With HSE06+D3(BJ), we obtain for Sn₃Se₄Te₂ in #156 (remark: doubtful: it includes the strain energy of another functional's geometry) a heat of formation of -0.08 eV per atom. With N12, we obtain for WV₂S₂Se₄ in #156 (+1.5% [112̄0]/[11̄00] shear strain) a total magnetic moment per atom of 0.14 Bohr magnetons per atom. Calculations on Co₉Cu₅ in #38 with SevenNet-0 (machine-learned potential) yield a compression modulus of 168 GPa. With DFT-HSE06, we obtain for Ti₆ZnGa in #200 ((001) plane strained biaxially by +4.5%) a density of states within about 0.2 eV of the Fermi energy of 0.625 states/eV per atom. With DFT-PBEsol, we obtain for Sr₂LuBiO₆ in #12 ((010) plane strained biaxially by +0.8%) a cell volume per atom of 14.7 Å³/atom. With PET-OMAD-S (machine-learned potential), we obtain for In3AlP2Sb2 in Amm2 (-2% uniaxial strain along [100]) an elastic strain energy of 2.458 meV/atom and a tension-positive uniaxial stress of -1.363 GPa. With DFT-PBEsol, we obtain for InAlPAs in #25 (uniaxial strain ε = +3% along [001]) a longest In–neighbour distance in the first coordination sphere of 2.611 angstrom and an average transverse strain of -0.995 %. With DFT-PBEsol, we obtain for PuSb in Fm-3m a Debye temperature from elastic constants of 193.9 K. Calculations on rubidium lead trichloride (RbPbCl₃) in #167 (fixed RbPbBr₃ cell) with r2SCAN+SOC yield a CBM effective mass of 0.34 m_e. Calculations on Nb₃VS₁₀ in #6 with rev-vdW-DF2 yield a heat of formation of -0.80 eV per atom. Calculations on Pt₃Se₂ in #155 with optB86b-vdW yield a calculated bandgap energy of 0.00 eV. Calculations on 2H-zinc sulfide with DFT-HSE06 yield a cell volume per atom of 20.0 Å³/atom. Experimentally, it has a volume of 19.81 Å³/atom (diffraction). With TASK, we obtain for AlSeCl in #59 (0.5 GPa) a calculated bandgap energy of 2.69 eV. Calculations on Hf₂Ir₂Co₂SnAl in #115 with PET-OMat-S (machine-learned potential) yield a shear modulus (VRH average) of 77.83 GPa, a polycrystalline Young's modulus (Hill) of 204.0 GPa, an elastic constant C11 of 292.4 GPa, an elastic constant C12 of 102.4 GPa, an elastic constant C13 of 141.5 GPa and an elastic constant C33 of 259.5 GPa. Calculations on VHf₂TaSi₄ in #47 (3 GPa) with DFT-r2SCAN yield a cell volume per atom of 15.4 Å³/atom. Calculations on TiWCo6 in Fm-3m with WC yield a density of states within about 0.2 eV of the Fermi energy of 0.966 states/eV per atom. With PBEsol+DMFT, we obtain for NbAgGe2 in P4/nmm a largest local d moment surviving at long times in the paramagnet of 0.077 Bohr magnetons, a largest unscreened (instantaneous) d-shell local moment of 1.726 Bohr magnetons and an effective mass enhancement of 1.076. Calculations on WMoO6 in R3m (-1% biaxial strain in the (0001) plane) with r2SCAN0 yield a calculated bandgap energy of 4.29 eV. Calculations on In₃S₄ in #227 ((001) plane strained biaxially by -2%) with DFT-r2SCAN (remark: doubtful) yield an elastic strain energy of 3.488 meV/atom. With DFT (LDA), we obtain for MgMnRu₄Ga₂ in #123 (7.5 GPa) a total magnetic moment per atom of 0.26 Bohr magnetons per atom. Calculations on PtCuPS₂ in #36 with MACE-MPA-0 (machine-learned potential) yield a shear modulus (VRH average) of 37.91 GPa, a polycrystalline Young's modulus (Hill) of 102.8 GPa, a VRH Poisson's ratio of 0.356, a longitudinal acoustic velocity (polycrystalline average) of 4.951 km/s, a transverse acoustic velocity v_T in polycrystalline form of 2.342 km/s and a Debye temperature from elastic constants of 305.1 K. With DFT-PBEsol, we obtain for Ta₆Mo in #139 ((110) plane strained biaxially by -4.5%) a calculated bandgap energy of 0.00 eV. With HISS, we obtain for scandium digermanide (ScGe₂) in #63 (+2.25% [100]/[001] shear strain) a density of states within about 0.2 eV of the Fermi energy of 0.305 states/eV per atom, an elastic strain energy of 2.502 meV/atom and a shear stress of 1.985 GPa. Calculations on C16Co3CrNO14 in P21/m (at 2 GPa) with DD-RSH-CAM yield a calculated minimum vertical band gap of 4.818 eV.